Computed values

Q: What does HSE06 give for CsTi(C<sub>2</sub>O<sub>4</sub>)<sub>2</sub>·5H<sub>2</sub>O (P2<sub>1</sub>/m)?
A: The max. abs. magnetic moment per Ti atom (within atomic spheres) is 0.73 μ_B.

Q: What does HSE06 give for CdNiGe2O6 (C2/c)?
A: The max. abs. magnetic moment per Ni atom (within atomic spheres) is 1.73 μ_B.

Q: What does HSE06 give for Cs1 Mn1 Mo2 O8 (C2/m)?
A: The max. abs. magnetic moment per Mn atom (within atomic spheres) is 3.33 μ_B.

Q: What does HSE06 give for Sr2GaMoO6 (P21/c)?
A: The max. abs. magnetic moment per Mo atom (within atomic spheres) is 0.51 μ_B.

Task: estimate the HSE06 result for Ac2 N4 Pa1 (Pbam).
Answer: max. abs. magnetic moment per N atom (within atomic spheres) 0.33 μ_B and max. abs. magnetic moment per Pa atom (within atomic spheres) 0.14 μ_B

Task: estimate the HSE06 result for Cr2 F9 K1 Pb1 (Pnma).
Answer: max. abs. magnetic moment per Cr atom (within atomic spheres) 2.40 μ_B

Task: estimate the HSE06 result for Ba2 Mo1 O6 Th1 (I4/m).
Answer: max. abs. magnetic moment per Mo atom (within atomic spheres) 1.08 μ_B

Task: estimate the HSE06 result for tavorite Fe(SO<sub>4</sub>)F (P-1).
Answer: max. abs. magnetic moment per Fe atom (within atomic spheres) 4.08 μ_B
As measured, Fe(SO4)F (C2/c) has an ordered moment of 4.32 μB (for Fe, at 2 K, by neutron diffraction).

Task: estimate the HSE06 result for B4 Ce1 Mo3 O12 (R32).
Answer: max. abs. magnetic moment per Mo atom (within atomic spheres) 1.75 μ_B and max. abs. magnetic moment per Ce atom (within atomic spheres) 0.95 μ_B

Task: estimate the HSE06 result for F12 Ni1 Sb2 (P-1).
Answer: max. abs. magnetic moment per Ni atom (within atomic spheres) 1.78 μ_B

Q: What does HSE06 give for Hg1 I6 Mn1 Ti1 (P312)?
A: The max. abs. magnetic moment per Mn atom (within atomic spheres) is 4.59 μ_B and the max. abs. magnetic moment per Ti atom (within atomic spheres) is 1.58 μ_B.

Task: estimate the HSE06 result for Br8 Co2 Cs1 Hg1 (R-3).
Answer: max. abs. magnetic moment per Co atom (within atomic spheres) 2.67 μ_B and max. abs. magnetic moment per Br atom (within atomic spheres) 0.18 μ_B

Q: What does HSE06 give for Yb2UTaO6 (C2/m)?
A: The max. abs. magnetic moment per U atom (within atomic spheres) is 1.76 μ_B and the max. abs. magnetic moment per Ta atom (within atomic spheres) is 0.32 μ_B.

Task: estimate the HSE06 result for I4 Mn1 V1 (P2/m).
Answer: max. abs. magnetic moment per Mn atom (within atomic spheres) 4.62 μ_B and max. abs. magnetic moment per V atom (within atomic spheres) 2.70 μ_B

Task: estimate the HSE06 result for CsCr(AsO4)2 (C2/m).
Answer: max. abs. magnetic moment per Cr atom (within atomic spheres) 1.07 μ_B

Task: estimate the HSE06 result for Mo9O26 (P2/c).
Answer: max. abs. magnetic moment per Mo atom (within atomic spheres) 0.15 μ_B